Calculated properties

Al5Ni (space group P2/m, No. 10) was studied in PET-OMat-S (machine-learned potential), where its mean atomic volume equals 14.9 A^3/atom.

Within LDA, ZnMgSSe (space group P3m1, No. 156) is found to have a mean atomic volume of 22.0 A^3/atom.

Within r2SCAN, SiGe3 (space group P-4m2, No. 115) is found to have a mean atomic volume of 22.2 A^3/atom.

Within r2SCAN, Sr2SnZrO6 (space group I4/m) is found to have a mean atomic volume of 13.6 A^3/atom.

Within PBEsol, GeSi4C (space group P3m1, No. 156) is found to have a mean atomic volume of 17.3 A^3/atom.

TaAgNaSbO6 (space group R3, No. 146) was studied in PBE, where its mean atomic volume equals 12.2 A^3/atom.

Fe2MoB4 (space group Immm, No. 71) was studied in PET-OMat-S (machine-learned potential), where its mean atomic volume equals 8.3 A^3/atom. In the lab, it shows a volume of 8.47 Å³/atom (diffraction).

Al4Ni3 (space group C2/m, No. 12) was studied in PBEsol, where its mean atomic volume equals 14.0 A^3/atom.

Within PBE, Co2B (space group I4/mcm) is found to have a mean atomic volume of 8.7 A^3/atom. When Co2B (I4/mcm) is measured, the volume is 8.85 Å³/atom (diffraction).

rock-salt YP (space group Fm-3m) was studied in AM05, where its mean atomic volume equals 22.0 A^3/atom. Experimentally, it has a volume of 22.69 Å³/atom (diffraction).

Within rigid-ion Morse (force field), TiGe2O6 (space group C2, No. 5) is found to have a mean atomic volume of 17.6 A^3/atom.

Mo2GeSi3 (space group Amm2, No. 38) was studied in PET-OMAD-S (machine-learned potential), where its mean atomic volume equals 13.7 A^3/atom.

Within r2SCAN+D3(BJ), HfSSe (space group C2/m, No. 12) is found to have a mean atomic volume of 23.8 A^3/atom.

Mg3Zn2O5 (space group R-3m) was studied in SevenNet-0 (machine-learned potential), where its mean atomic volume equals 9.9 A^3/atom.

Within PET-OMat-S (machine-learned potential), Fe2SeTe (space group P-6m2, No. 187) is found to have a mean atomic volume of 18.1 A^3/atom.

In8AlGaSb10 (space group Cm) was studied in MACE-MPA-0+D3(BJ) (machine-learned potential), where its mean atomic volume equals 33.4 A^3/atom.